First-principles data

compound; symmetry; system; theory; result; experiment
SiP (silicon phosphide); Fm-3m, #225; -; PBEsol with the coupling to phonons; electronic heat capacity coefficient γ_el 2.13 mJ/(mol K²); -
LuRh2Sn; Fm-3m; -; r²SCAN; volume 17.5 Å3/atom; -
Sc2HfZr4Ir3; P4/mbm; -; r²SCAN; volume 21.0 Å3/atom; -
CsAsH2; Amm2; -; r²SCAN+rVV10; "calculated density 3.81 g/cm3; cohesion energy 2.47 eV per atom"; -
PaPtP; P6_3/mmc, #194; -; GGA-PBE; magnetic moment per atom 0.00 Bohr magnetons per atom; -
Hf3Ni3Sb4; I-43d, #220; compare: mixture; RPBE; "volume calculated with the RPBE functional 19.29 Å3/atom; ΔE_f (RPBE) -0.525 eV per atom"; -
CsCrCl3 (cesium chromium trichloride); Pm-3m, #221; -; r²SCAN+rVV10; volume 25.0 Å3/atom; CsCrCl3 (P63mc): volume 28.38 Å³/atom (diffraction)
SrPd3H2; R-3m, #166; -; r²SCAN; "calculated density 7.98 g/cm3; ΔE vs. competing phases 30 meV/atom"; -